First-principles data

Within DFT-PBE, LuCsS2O8 (space group C2/m) (remark: without LO-TO splitting) is found to have a highest zone-center phonon of 1210 cm⁻¹.

CoRhMn2 (space group Fm-3m) was studied in SevenNet-0 (machine-learned potential) (remark: without LO-TO splitting), where its highest zone-center phonon equals 241 cm⁻¹.

AlGa2ScO6 (space group R3) was studied in DFT-PBEsol (remark: without LO-TO splitting), where its highest zone-center phonon equals 675 cm⁻¹.

K3Cl2Br (space group P-3m1) (under biaxial strain of +2% in the (0001) plane, other dimensions fixed) was studied in DFT-PBE (remark: without LO-TO splitting), where its highest zone-center phonon equals 118 cm⁻¹.

HfSnSi2O8 (space group Immm) was studied in SevenNet-0 (machine-learned potential) (remark: without LO-TO splitting), where its highest zone-center phonon equals 871 cm⁻¹.

ZnCaNa2F6 (space group P4/mmm) was studied in PET-MAD-S 1.6 (machine-learned potential) (remark: without LO-TO splitting), where its highest zone-center phonon equals 561 cm⁻¹.

Within PET-MAD-S 1.6 (machine-learned potential), InBSb2 (space group P-4m2) (remark: without LO-TO splitting) is found to have a highest zone-center phonon of 509 cm⁻¹.

RuMoN2 (space group P-3m1) was studied in revPBE (remark: without LO-TO splitting), where its highest zone-center phonon equals 513 cm⁻¹.

Within DFT-PBE, AgCuMg2 (space group P4/mmm) (remark: without LO-TO splitting) is found to have a highest zone-center phonon of 260 cm⁻¹.

wurtzite AlN was studied in PET-OMAD-S (machine-learned potential) (remark: without LO-TO splitting), where its highest zone-center phonon equals 712 cm⁻¹. In the lab, AlN (F-43m) shows a highest zone-centre phonon of 646 cm⁻¹ (film, infrared spectroscopic ellipsometry).

Within DFT-PBE, NbMo (space group Cmmm) (+1.5% shear strain between [010] and [100]) (remark: without LO-TO splitting) is found to have a highest zone-center phonon of 240 cm⁻¹.

Within r2SCAN+rVV10, AsPSe3 (space group C2/m) (remark: without LO-TO splitting) is found to have a highest zone-center phonon of 353 cm⁻¹.

Within DFT (LDA), Heusler InCo2Fe (space group Fm-3m) (P = 9 GPa) (remark: without LO-TO splitting) is found to have a highest zone-center phonon of 274 cm⁻¹.

matlockite-type BaFI (-2.25% strain applied along the [110] axis) was studied in DFT-PBE (remark: without LO-TO splitting), where its highest zone-center phonon equals 249 cm⁻¹.

GeF2 (space group Fm-3m) was studied in DFT-PBEsol (remark: without LO-TO splitting), where its highest zone-center phonon equals 262 cm⁻¹.

Within PET-OMAD-S (machine-learned potential), PbGeC2 (space group P-4m2) (at the lattice parameters of PbSiC2) (remark: without LO-TO splitting) is found to have a highest zone-center phonon of 705 cm⁻¹.

Within MACE-MPA-0 (machine-learned potential), NbAl2SrO6 (space group P4/mmm) (remark: without LO-TO splitting) is found to have a highest zone-center phonon of 832 cm⁻¹.

CoCu3 (space group Fm-3m) was studied in EAM (force field) (remark: without LO-TO splitting), where its highest zone-center phonon equals 238 cm⁻¹.

Ni3Cu3Sn2 (space group Pmm2) was studied in MACE-MPA-0 (machine-learned potential) (remark: without LO-TO splitting), where its highest zone-center phonon equals 216 cm⁻¹.

NiCuAl2 (space group P4/mmm) (+4.5% biaxial strain in the (001) plane) was studied in DFT-PBE (remark: without LO-TO splitting), where its highest zone-center phonon equals 377 cm⁻¹.

α-InCuSe2 (-3% strain applied along the [001] axis) was studied in MACE-MPA-0+D3(BJ) (machine-learned potential) (remark: without LO-TO splitting), where its highest zone-center phonon equals 214 cm⁻¹. Experimentally, unstrained InCuSe2 (I-42d) has a highest zone-centre phonon of 212 cm⁻¹ (unpolarised far-infrared reflectivity).

Mg3SSeTe (space group P3m1) was studied in SevenNet-0 (machine-learned potential) (remark: without LO-TO splitting), where its highest zone-center phonon equals 326 cm⁻¹.

Within GFN1-xTB (tight binding), Ge7C (space group P-43m) (remark: without LO-TO splitting) is found to have a highest zone-center phonon of 311 cm⁻¹.

InAg (space group P4/mmm) (-1% (100) biaxial strain) was studied in DFT-PBE (remark: without LO-TO splitting), where its highest zone-center phonon equals 123 cm⁻¹.